AlCu3Ni3Rh (R3m, #160) | r2SCAN | average volume per atom 11.6 A^3/atom
ordered Cd0.75Hg0.25Te (Pm-3m, #221) | HSE06 | average volume per atom 28.0 A^3/atom
BiO2SbSe (Cmmm, #65) | MS1 | average volume per atom 17.9 A^3/atom
SeSn3Te2 (P-3m1, #164), +1% uniaxial strain along [0001] | PBEsol | average volume per atom 29.5 A^3/atom
La3Si2Zn4 (P-62m, #189) | PET-OMAD-S (machine-learned potential) | average volume per atom 20.8 A^3/atom
Mg2O3Ta (P-3m1, #164) | PBEsol | average volume per atom 9.7 A^3/atom
Ca2WInO6 (Fm-3m), at 4 GPa | MACE-MPA-0 (machine-learned potential) | average volume per atom 13.3 A^3/atom
high quartz (O2Si), -1.2% uniaxial strain along [0001] | PBEsol | average volume per atom 13.8 A^3/atom [experimental value: unstrained O2Si (P6222): volume = 13.23 Å³/atom (diffraction)]
Ge4NiPd3 (Pm, #6) | PBEsol | average volume per atom 15.2 A^3/atom
Bi2Np (Cmce, #64) | MACE-MPA-0 (machine-learned potential) | average volume per atom 30.3 A^3/atom
V5ReFe4 (P4/mmm) | rVV10 | average volume per atom 12.6 A^3/atom
Ca3HfO8Sr3 (C2/m, #12), +1% uniaxial strain along [001] | HSE06 | average volume per atom 16.1 A^3/atom
Al2Ni3Y (Cmmm, #65) | BEEF-vdW | average volume per atom 15.2 A^3/atom
A15 Nb3Pt (Pm-3n, #223), -1% biaxial strain in the (110) plane | HSE06 | average volume per atom 16.9 A^3/atom [experimental value: unstrained Nb3Pt (Pm-3n): volume = 17.13 Å³/atom (diffraction)]
Cd6S2SeTe3 (P3m1) | Stillinger-Weber (force field) | average volume per atom 29.7 A^3/atom
AsIn6P3Sb2 (P3m1, #156), +2% uniaxial strain along [0001] | r2SCAN | average volume per atom 29.6 A^3/atom
MgCoO2 (Pmmm) | PBEsol | average volume per atom 9.1 A^3/atom
NaCaLuH6 (P-6) | PBEsol | average volume per atom 10.5 A^3/atom
NdPd2Sn2 (I4/mmm, #139) | PET-OMat-S (machine-learned potential) | average volume per atom 23.1 A^3/atom
BeHgSe4Zn2 (R3m, #160) | r2SCAN | average volume per atom 22.9 A^3/atom
CoNiTi6 (P-6m2, #187) | MACE-MPA-0 (machine-learned potential) | average volume per atom 15.5 A^3/atom
Li2Na2O2S2Ti (C2/m, #12), at 12 GPa | PBEsol | average volume per atom 11.7 A^3/atom
L12 Rh3V, +1.6% biaxial strain in the (111) plane | PBEsol | average volume per atom 13.6 A^3/atom [experimental value: unstrained Rh3V (Pm-3m): volume = 13.66 Å³/atom (diffraction)]
stannite CdCu2GeSe4 | vdW-DF2 | average volume per atom 26.5 A^3/atom
Ga6NP2Sb3 (P3m1, #156) | r2SCAN | average volume per atom 22.9 A^3/atom
GaYN2 (P-3m1) | rev-vdW-DF2 | average volume per atom 14.4 A^3/atom
ordered Ba2HgAs0.5P1.5 (P1, #1), P1 order with 44% unlike pairs | MACE-MPA-0 (machine-learned potential) | average volume per atom 31.8 A^3/atom
LuAgMo2O8 (P-3m1), at 5 GPa | r2SCAN+SOC | average volume per atom 15.2 A^3/atom
LaAlB2O6 (R-3) | MACE-MPA-0 (machine-learned potential) | average volume per atom 10.7 A^3/atom
L12 FePt3 (Pm-3m, #221) | r2SCAN (remark: not the ground state) | average volume per atom 14.7 A^3/atom [experimental value: volume = 14.42 Å³/atom (diffraction)]
ordered Sr0.5Ca0.5AgAs0.5P0.5 (P-3m1, #164), +1.5% biaxial strain in the (0001) plane | SevenNet-0 (machine-learned potential) | average volume per atom 23.6 A^3/atom
Ge2Hf3Ni3Si (P-62m, #189) | SevenNet-0 (machine-learned potential) | average volume per atom 15.0 A^3/atom